chalcopyrite ZnSnP2: calculated and measured properties

Lattice constant a. Calculations give 5.598 Å with revPBE+D3, 5.663 Å with PBE0, 5.666 Å with HSE, 5.702 Å with GGA-PBE, 5.752 Å with B3LYP, 5.724 Å with rVV10, 5.618 Å with HSEsol, 5.626 Å with OFR2, 5.571 Å with DFT-LDA, 5.631 Å with r2SCAN+D4, 5.851 Å with vdW-DF2, 5.623 Å with GGA-PBEsol, 5.65 Å with r²SCAN and 5.639 Å with r2SCAN0. In the lab it is 5.651 Å (chalcopyrite, ordered, X-ray diffraction), 5.65 Å and 5.652 Å (chalcopyrite, 298 K).

Electronic dielectric constant. Calculations give 9.84 with r2SCAN with independent particles and HSE06's gap, 12.1 with PBE+D3, 12.4 with RPBE, 10.53 with r²SCAN, 9.73 with r2SCANh, 10.8 with r2SCAN with independent particles and r2SCAN's gap, on the r2SCAN structure, 12.5 with GGA-PBEsol, 8.9 with r2SCAN0, 9.6 with HSE, 12.5 with GGA-PBE, 12.7 with DFT-LDA, 9.88 with r2SCAN shifted to the HSE06 gap, 9.36 with PBE0 and 9.73 with HSEsol. Experiment gives 8.08 (chalcopyrite, 300 K).

Static dielectric constant. Calculations give 14.7 with DFT-LDA, 12 with r2SCANh, 15 with GGA-PBE, 12.6 with B3LYP, 14.7 with GGA-PBEsol, 11.8 with HSEsol, 11.9 with HSE, 11.1 with r2SCAN0, 15 with RPBE, 12.6 with r2SCAN+D3, 15 with revPBE, 12.8 with r²SCAN, 11.6 with PBE0 and 12.7 with r2SCAN+D4. Experiment gives 10 (chalcopyrite, 300 K).